Calculated properties

| crystal | space group | experiment | theory | remark | result |
|---|---|---|---|---|---|
| tetragonal Fe5Al4Si | P4/mmm | - | r2SCAN | the magnetic order is undecided | maximum local magnetic moment 2.56 μ_B; μ_0M 0.26 T; absolute value of the spin polarization at E_F 22 %; energy of the lowest non-ferromagnetic order relative to the ferromagnetic state -44 meV per magnetic atom |
| orthorhombic Ba4Cu2Sc2O9 | Fmmm | - | r²SCAN+U | - | maximum local magnetic moment 0.44 μ_B; μ_0M 0.00 T; energy of the lowest non-ferromagnetic order relative to the ferromagnetic state -195 meV per magnetic atom |
| Ba3Fe3SbSi2O14 | P321 | ordered moment 4.26 μB (for Fe, 1.8 K, neutron powder diffraction) | r²SCAN+U | the magnetic order is undecided | maximum local magnetic moment 3.82 μ_B; μ_0M 0.17 T; energy of the lowest non-ferromagnetic order relative to the ferromagnetic state -15 meV per magnetic atom |
| MnPdF6 | R-3 | - | r2SCAN | the magnetic order is undecided | maximum local magnetic moment 2.37 μ_B; μ_0M 0.12 T; energy of the lowest non-ferromagnetic order relative to the ferromagnetic state -16 meV per magnetic atom |
| monoclinic V5S8 | C2/m | ordered moment 1.5 μB (for V, neutron diffraction) | r²SCAN+rVV10 | - | maximum local magnetic moment 1.74 μ_B; μ_0M 0.00 T; energy of the lowest non-ferromagnetic order relative to the ferromagnetic state -6 meV per magnetic atom |
| tetragonal Sc4MgIn3 | I4/mmm | - | r2SCAN | - | maximum local magnetic moment 0.34 μ_B; μ_0M 0.00 T; absolute value of the spin polarization at E_F 0.00 % |
| cubic Sc4CoPd3 | Im-3m | - | r2SCAN | - | maximum local magnetic moment 1.59 μ_B; μ_0M 0.09 T; absolute value of the spin polarization at E_F 17 %; energy of the lowest non-ferromagnetic order relative to the ferromagnetic state 14 meV per magnetic atom |
| tetragonal UAlGe2 | P4/mmm | - | revTPSS | - | maximum local magnetic moment 1.33 μ_B; μ_0M 0.00 T; absolute value of the spin polarization at E_F 0.00 %; energy of the lowest non-ferromagnetic order relative to the ferromagnetic state -40 meV per magnetic atom |
| monoclinic ZnMnIn4S8 | Cm | - | r²SCAN+rVV10 | - | maximum local magnetic moment 4.33 μ_B; μ_0M 0.00 T; energy of the lowest non-ferromagnetic order relative to the ferromagnetic state -9 meV per magnetic atom |
| tetragonal Fe3B2 | P4/mbm | - | r2SCAN | - | maximum local magnetic moment 2.68 μ_B; μ_0M 1.90 T; absolute value of the spin polarization at E_F 32 %; energy of the lowest non-ferromagnetic order relative to the ferromagnetic state 126 meV per magnetic atom |
| orthorhombic Zr3InH2 | Ama2 | - | r2SCAN | - | maximum local magnetic moment 0.15 μ_B; μ_0M 0.18 T; absolute value of the spin polarization at E_F 10 % |
| rhombohedral CuGaF6 | R-3 | - | r²SCAN+U | - | maximum local magnetic moment 1.26 μ_B; μ_0M 0.00 T; energy of the lowest non-ferromagnetic order relative to the ferromagnetic state -1 meV per magnetic atom |
| Fe5Co2 | R-3m | - | OFR2 | - | maximum local magnetic moment 2.78 μ_B; μ_0M 2.44 T; absolute value of the spin polarization at E_F 15 %; energy of the lowest non-ferromagnetic order relative to the ferromagnetic state 136 meV per magnetic atom |
| tetragonal BiCo2O6 | P42/mnm | - | HSE06 | the magnetic order is undecided | maximum local magnetic moment 1.57 μ_B; μ_0M 0.37 T; energy of the lowest non-ferromagnetic order relative to the ferromagnetic state 16 meV per magnetic atom |
| monoclinic K3GdI6 | C2 | - | r²SCAN+rVV10 | the magnetic order is undecided | maximum local magnetic moment 7.01 μ_B; μ_0M 0.18 T; energy of the lowest non-ferromagnetic order relative to the ferromagnetic state 0.0 meV per magnetic atom |
| trigonal Ni2Se3 | P-31c | - | r²SCAN+rVV10 | - | maximum local magnetic moment 0.64 μ_B; μ_0M 0.04 T; absolute value of the spin polarization at E_F 56 % |